orthorhombic SiP2 [Pnma], start: r²SCAN; GW (G0W0@r²SCAN); calculated band gap: 2.41 eV [experimental value: optical gap = 2.06 eV (5.5 K, A-exciton photoluminescence)]
monoclinic Ni2CsF8 [P2/m, #10]; r²SCAN+U; calculated band gap: 0.47 eV
monoclinic MoO3 [Pm, #6]; HSE06 hybrid DFT; calculated band gap: 0.94 eV [experimental value: MoO3 (orthorhombic alpha-MoO3, Pnma): band gap = 3.2 eV]
rhombohedral Dy2SiTe [R-3m, #166]; r2SCAN meta-GGA (remark: 4f levels left out); calculated band gap: 0.00 eV
orthorhombic NaAgN2O4 [Fdd2, #43]; HSE06 hybrid DFT; calculated band gap: 3.79 eV
Na6MnS4 [P63mc]; r2SCAN meta-GGA; calculated band gap: 2.35 eV
orthorhombic Pb2AlO6As [Pmn21, #31]; HSE06 hybrid DFT; calculated band gap: 4.08 eV
monoclinic LuCl3 [C2/m, #12]; DD-r²SCANH with spin-orbit coupling; calculated band gap: 8.41 eV
tetragonal AuPt2CaGe [P4/nmm, #129]; DFT (PBE); calculated band gap: 0.00 eV
monoclinic Ta3Cs2I6Cl3 [C2/m, #12]; HSE06 hybrid DFT; calculated band gap: 1.59 eV
orthorhombic ZrSe2S [Pnma, #62]; r2SCAN meta-GGA; calculated band gap: 0.95 eV
NaSrBi [P-62m]; HSEsol; calculated band gap: 0.79 eV
tetragonal Sn2AcKO6 [I-42m, #121]; HSE06 hybrid DFT; calculated band gap: 3.18 eV
monoclinic Cu2SiTe3 [Cc, #9]; r2SCAN meta-GGA; calculated band gap: 0.40 eV
orthorhombic NiCrB [Pnma, #62], without spin polarization; r2SCAN meta-GGA; calculated band gap: 0.00 eV
rhombohedral Ni2CdTeO6 [R3, #146]; r²SCAN+U; calculated band gap: 1.90 eV
monoclinic HfCoBi2O6 [P21/c, #14]; r²SCAN+U; calculated band gap: 3.03 eV
orthorhombic CdBaCs2Sb2 [Pmc21, #26]; HSE06 hybrid DFT; calculated band gap: 0.85 eV
monoclinic AuYTe2 [C2/m, #12]; rev-vdW-DF2; calculated band gap: 0.79 eV
hexagonal ZrHgS2 [P63/mmc, #194], without spin polarization; r2SCAN meta-GGA; calculated band gap: 0.40 eV
tetragonal Li4Si3O8 [I-4, #82]; DD-r²SCANH; calculated band gap: 9.32 eV
cubic PdSb2 [Pa-3, #205]; r²SCAN+rVV10; calculated band gap: 0.00 eV [experimental value: band gap = 0 eV (a metal, no gap)]
trigonal ordered Sr0.5Ca0.5Zn2N2 [P-3m1, #164]; HSE06 hybrid DFT; calculated band gap: 1.77 eV
orthorhombic CuBa2F6 [Cmce, #64]; DFT (PBE); calculated band gap: 1.22 eV
rhombohedral TiZnLu2O6 [R3, #146]; r2SCAN meta-GGA; calculated band gap: 3.64 eV
tetragonal CrNaSe [P4/nmm, #129]; HSE06 hybrid DFT; calculated band gap: 0.25 eV
triclinic Co5Na3F16 [P-1, #2]; r²SCAN+U; calculated band gap: 0.50 eV
cubic BiRb3F6 [Fm-3m, #225]; DFT (PBE); calculated band gap: 4.43 eV
orthorhombic BeSm2B2O7 [P212121, #19]; HSE06 hybrid DFT (remark: 4f levels left out); calculated band gap: 6.85 eV
trigonal Be7FeCr4 [P-3m1, #164]; HSE06 hybrid DFT; calculated band gap: 0.00 eV
orthorhombic HgP2 [Pna21, #33]; HSE06 with spin-orbit coupling; calculated band gap: 1.92 eV
tetragonal HgAg2GeTe4 [I-4, #82]; r²SCAN+rVV10; calculated band gap: 0.10 eV